Crystal, Space group, Case, Functional, Remark, Result, lab value
C1 Ge9, "I4̄, No. 82", -, DFT (PBEsol), -, V/N 20 Å^3/atom, -
Be3 Ge4 Mg1 P8, "C2, No. 5", "-2.25% biaxial strain parallel to (001), zero out-of-plane strain", HSE06 hybrid DFT, -, average distance from each atom to its closest neighbor 2.191 Å; shortest P–neighbor distance in the first coordination shell 2.108 Å; maximum first-shell P–neighbour separation r_max 2.394 Å, -
B2 Cr1 V1, "C2/m, No. 12", -, r2SCAN meta-GGA, -, V/N 9 Å^3/atom, -
Mo4Se2TeS5, Cm, -, r²SCAN+rVV10, -, density 5.591 g/cm³; average distance from each atom to its closest neighbor 2.455 Å; lattice constant a 11.67 Å; unit-cell edge length b 6.458 Å; unit-cell edge length c 8.602 Å; conventional unit cell angle β 130.5 deg, -
Co1 In1 Sc3, "P6₃/mmc, No. 194", -, SCAN, -, density of states within about 0.2 eV of the Fermi energy 0.887 states/eV per atom, -
C₉H₉NO₂, "P1̄, No. 2", (001) in-plane biaxial strain of -1.2%, HSE06+D3, -, calculated Eg (direct) 4.086 eV; strain energy 0.273 meV/atom; average in-plane stress (tensile positive) -0.325 GPa, -
Mo2W2S7Te, P3m1, +0.8% uniaxial strain along [11-20], HSE06+D3, -, average electron effective mass 0.38 m₀, -
AlO, P41212, on the lattice of GaO, DFT (PBEsol), -, "C13 56.28 GPa; C33 179.8 GPa; C44 46.90 GPa; VRH Poisson's ratio 0.286; speed of sound (longitudinal, polycrystalline) 7.801 km/s; transverse elastic wave velocity in the polycrystal 4.268 km/s", -
Hf2TaTiCr8, P-4m2, -, DFT (PBEsol), -, E_form -0.1 eV/atom, -
C₂₈H₂₆Sn₂, "P1̄, No. 2", -, GLLB-SC, -, calculated band gap 1.6 eV, -
Cu2 Sn1 Zr1, "P6₃/mmc, No. 194", -, SOGGA, -, density of states within about 0.2 eV of the Fermi energy 0.254 states/eV per atom, -
Be1 Mg3 S6 Zn2, "Cm, No. 8", -, PET-OMAD-S (machine-learned potential), without LO-TO splitting, highest optical phonon frequency at Γ 517 cm-1, -
Cs2 P1 Sb1 Zn2, "P6̄m2, No. 187", "P6̄m2 configuration, 50% heteroatomic pairs", r²SCAN0, -, calculated band gap 1.6 eV, -
Hf2 Ni4 Sb4 Zr1, "I4̄2m, No. 121", -, HISS, doubtful, orientationally averaged effective hole mass (harmonic average) 0.356 m₀, -
Pd1 Ta1, "P4/nmm, No. 129", -2% uniaxial deformation along [100], r2SCAN meta-GGA, -, density of states within about 0.2 eV of the Fermi energy 0.527 states/eV per atom; mean Fermi velocity ⟨vF⟩ 4.638 10⁵ m/s; strain energy 2.315 meV/atom; uniaxial tensile stress (negative in compression) -2.325 GPa, -
Ta2Se3, P21/m, -1.5% biaxial strain in the (001) plane, r2SCAN meta-GGA, -, lattice constant a 6.512 Å; unit-cell edge length b 3.374 Å; unit-cell edge length c 9.341 Å; density 9.976 g/cm³; average distance from each atom to its closest neighbor 2.570 Å; shortest Se–neighbor distance in the first coordination shell 2.508 Å, "Ta2Se3 (P21/m): a = 6.495, b = 3.408, c = 9.206 Å (cell quoted from ICSD 42982, on the paper's own axes); unstrained Ta2Se3 (Mo2S3 type, P21/m): density = 10.04 g/cm³ (X-ray density, X-ray diffraction)"
Ge1 Pb3 Se4, "I4/mmm, No. 139", -, HSE06 hybrid DFT, -, photon energy at which the absorption coefficient reaches 10 μm⁻¹ 1.455 eV; reflectance R at λ = 589 nm 52.91 %; real part of the complex refractive index at 589 nm 5.646; imaginary refractive index (589 nm) 1.946; real part of the complex refractive index at 193 nm 0.783; imaginary refractive index (193 nm) 1.532, -
CaSn2S3, P-3m1, -, SevenNet-0 (machine-learned potential), -, E_form -0.9 eV/atom, -
Y3AgPd2Si2Ge, Amm2, +1% uniaxial strain along [100], PBEsol+DMFT, -, maximum PM-phase persistent d-shell moment 0.036 μB; max. d-shell μ_inst 0.768 μB; quasiparticle mass enhancement 1/Z 1.011, -
MnTiO3, Pnma, -, DFT (PBEsol), not the ground state, calculated band gap 0.5 eV, -
Ge2 S1 Sn1 Te2, "P3̄m1, No. 164", P = 2 GPa, PET-MAD-S 1.6 (machine-learned potential), -, V/N 25 Å^3/atom, -
CH₃N₃O₂Se, "P1̄, No. 2", P = 2 GPa, r²SCAN+D3(BJ), -, min. optical phonon freq. at Γ (imag. as negative) 53.63 cm-1, -
Al1 F6 Ir1, "R3̄, No. 148", -, DFT (PBEsol), -, average electron effective mass 3.15 m₀, -
FeCo2B, Pnma, +1.2% biaxial strain in the (010) plane, r2SCAN meta-GGA, -, V/N 10 Å^3/atom, -